{"compound": "BN", "space_group": "F-43m, No. 216", "system": "+2% biaxial strain in the (111) plane", "observed": "unstrained BN (cubic, F-43m): electronic permittivity = 4.5 (300 K); unstrained BN (hexagonal layered (hBN), P63/mmc): size of the birefringence = 0.9 (single crystal, at 250 nm, optically negative, imaging spectroscopic ellipsometry); unstrained BN (zincblende, F-43m): refractive index = 2.117 (visible range)", "method": "PBEsol", "lowest optical phonon at the zone centre (negative if imaginary) [cm⁻¹]": 980.1, "mean electronic relative permittivity": 4.675, "long-wavelength refractive index (mean over directions)": 2.162, "birefringence (extraordinary less ordinary index)": -0.033}
{"compound": "RuHfCl6", "space_group": "P-31m, No. 162", "method": "r2SCAN+rVV10", "remark": "doubtful", "hole mass (harmonic mean over directions) [m_e]": 8.525}
{"compound": "BGa3Al3Sb7", "space_group": "R3m, No. 160", "method": "r2SCAN", "lattice constant a [Å]": 4.271, "lattice constant c [Å]": 73.59, "density [g/cm³]": 4.941, "mean distance to the nearest neighbour [Å]": 2.583}
{"compound": "Mg3S2Se", "space_group": "R3m, No. 160", "method": "MACE-MPA-0 (machine-learned potential)", "volume [Å³ per atom]": 24.6}
{"compound": "MoTaS2Se2", "system": "2D form, +4% uniaxial strain along a shortest lattice vector, other dimensions held", "method": "BEEF-vdW", "density of states within about 0.2 eV of the Fermi level [states/eV per atom]": 0.521, "energy relative to the unstrained cell [meV/atom]": 16.17, "uniaxial stress, positive in tension [N/m]": 3.847}
{"compound": "Fe2Ca2Ge2N", "space_group": "C2/m, No. 12", "method": "PBEsol", "formation energy [eV per atom]": -0.67}
{"compound": "HgZn2Se2Te", "space_group": "Cm, No. 8", "method": "HSE06", "theoretical band gap [eV]": 1.18}
{"compound": "Ir3Fe", "space_group": "Pm-3m, No. 221", "method": "HSE06", "remark": "not the ground state; doubtful", "density of states within about 0.2 eV of the Fermi level [states/eV per atom]": 0.611, "mean Fermi velocity [10⁵ m/s]": 6.874, "shear modulus (Hill average) [GPa]": 239.1, "Young's modulus (Hill average) [GPa]": 587.4, "elastic constant C11 [GPa]": 602.2, "elastic constant C12 [GPa]": 240.0}